crystal & symmetry & system & measured & theory & result \\
\hline
YScGaN3 & P3m1 & - & - & PBE & computed smallest direct gap 1.795 eV \\
B1 HfN & - & +0.8% axial strain in the [110] direction & unstrained HfN (Fm-3m): band gap 0 eV (a metal, no gap) & PBEsol & computed band gap 0.00 eV \\